Calculations on the neutral N vacancy (site 2 of 4) in Y4Sc3InN8 (P2/m, no. 10) (32-site supercell, all Δμ = 0 relative to the elemental phases) with r2SCAN yield a formation energy E_f of 4.09 eV. Calculations on a neutral Fe vacancy in Cu3FeSe4 (P-43m) (32-atom cell, from the pure elements) with PBEsol yield a formation energy E_f of 2.22 eV. Calculations on CsKPdH4 (I-4m2, no. 119) with HSE06 yield an electron band mass of 0.84 mₑ. With HSE06, we obtain for a (100) slab of Ba2SrS3 (parent-cubic {110} orientation, thickness of about 11 Å, with replacement of the outermost barium by radium) an E_vac − E_VBM of 4.12 eV. With PBEsol+DMFT, we obtain for the neutral P vacancy in LaVNiP2 (I-4m2, no. 119) (periodic cell with 25 atoms) a largest long-lived d-shell local moment in the paramagnetic state of 1.697 μ_B and a maximum instantaneous local moment of a d shell of 2.456 μ_B. With HSE06, we obtain for RbLiCdS2 (010) (C2/m, no. 12) (6.3 Å thick layer) a theoretical direct gap Eg,dir of 2.148 eV. Calculations on Sn incorporated on the Bi sublattice in BiTeO3I (P2_1/c, no. 14) (1/4 substitution) with SCAN+rVV10 (remark: doubtful: it includes the strain energy of another functional's geometry) yield a substitution energy E_sub of 0.33 eV. Calculations on the neutral Zr vacancy (13-fold site) in Zr6RhAs2 (P31m, no. 157) (27-site supercell, all Δμ = 0 relative to the elemental phases) with mBEEF (remark: doubtful: it includes the strain energy of another functional's geometry) yield a formation energy E_f of 2.89 eV. With HSE06, we obtain for Ti4Ru5Si (P4/mmm, no. 123) a DOS within ~0.2 eV of EF of 0.118 states/eV per atom. With MVS, we obtain for the neutral Pt vacancy in ScHfPtPd (F-43m, no. 216) (periodic cell with 32 atoms) a DOS within ~0.4 eV of EF of 0.821 states/eV per atom. Calculations on a neutral Pd-on-Sc antisite defect in Mg2Sc3Pd3 (P6_3/mcm, no. 193) (periodic cell with 32 atoms) with r2SCAN+SOC yield a DOS within ~0.4 eV of EF of 0.652 states/eV per atom. Calculations on Ti3MoRu2 (110) (P4/mmm, no. 123) (8.7 Å thick layer) with r2SCAN+SOC yield a WF of 4.48 eV. Calculations on Cu2SiS3 (110) (Cmc2_1, no. 36) (16.3 Å thick layer) with r2SCAN yield a surface energy of 0.45 J/m². With r2SCAN+D3(BJ)-ATM, we obtain for Zr2I2BrCl (P1, no. 1) a ΔEf of -1.53 eV atom⁻¹. With PET-OMAD-S (machine-learned potential), we obtain for Y5AuTe4 (001) (I4/m, no. 87) (9.1 Å thick layer) a surface energy of 0.51 J/m². With r2SCAN, we obtain for iron(II) niobate (C2/m, no. 12) a V/N of 12.4 Å3/atom. When FeNb2O6 (Pbcn) is measured, the volume is 11.47 Å³/atom (diffraction). With HISS, we obtain for titanium(II) sulfide (110) (I4_1md, no. 109) (11.3 Å thick layer) an E_vac − E_VBM of 3.37 eV. With r2SCAN+SOC, we obtain for BaMgAgGe2 (100) (I-4m2, no. 119) (6.8 Å thick layer) a DOS within ~0.2 eV of EF of 0.452 states/eV per atom. Calculations on NbW4Mo2 (Fmm2) with HISS yield a DOS within ~0.2 eV of EF of 0.309 states/eV per atom. Calculations on a neutral C-on-S antisite defect in Nb4SnC2S (P-6m2, no. 187) (periodic cell with 32 atoms) with r2SCAN+rVV10 yield a DOS within ~0.4 eV of EF of 0.430 states/eV per atom. Calculations on a neutral W self-interstitial in WSn3S5Se3 (Cm, no. 8) (periodic cell with 24 atoms) with r2SCAN+SOC yield a DOS within ~0.4 eV of EF of 0.302 states/eV per atom. With PBEsol, we obtain for cobalt digermanide (C2/m, no. 12) a V/N of 14.1 Å3/atom. With HSEsol, we obtain for MgZrAl (P-62m, no. 189) a DOS within ~0.4 eV of EF of 0.435 states/eV per atom. Calculations on Mn2PtNi9 (Cmmm, no. 65) with r2SCAN yield a DOS within ~0.4 eV of EF of 0.814 states/eV per atom, a degree of spin polarisation around EF of -54.52 % and a highest spin moment of any atom of 3.700 μ_B.